First-principles data

At the DFT (PBEsol) level, LuAgZnP₂ [P3m1] shows a compression modulus of 98 GPa.
At the DFT (PBE) level, TiNbAl₂ [P4/mmm] shows a wavenumber of the lowest-lying optical phonon at the Brillouin zone centre (negative if imaginary) of 145.8 cm^-1.
According to rigid-ion Morse (force field), Mg₃Ti₂O₇ [Cmc2₁] (+2.4% biaxial strain in the (001) plane) has an average volume per atom of 10.6 Å³ per atom.
At the DFT (PBE) level, Hf₂SnSiO₈ [P1̄] (-0.5% biaxial strain in the (010) plane) (remark: doubtful: it includes the strain energy of another functional's geometry) shows an energy relative to the unstrained structure of 3.941 meV/atom.
According to SevenNet-0 (machine-learned potential), K₃TaNb₂O₉ [Cm] has an E_form of -2.55 eV per atom.
At the DFT (PBE) level, Rb2PbO3 [Cmc21] shows an average volume per atom of 21.4 Å³ per atom. When it is measured, the volume is 20.34 Å³/atom (diffraction).
At the PET-OMat-S (machine-learned potential) level, vacancy-ordered double perovskite Cs₂PtCl₆ shows an average volume per atom of 32.9 Å³ per atom. Experiment gives it a volume of 29.41 Å³/atom (diffraction).
At the PBE+D3(BJ) level, NbWSe₄ [C2/m] (+2% biaxial strain in the (100) plane, other dimensions held) shows an average nearest-neighbour interatomic distance of 2.559 angstrom, a shortest Se–neighbor distance in the first coordination shell of 2.545 angstrom and a largest Se–ligand distance in the first coordination shell of 2.615 angstrom.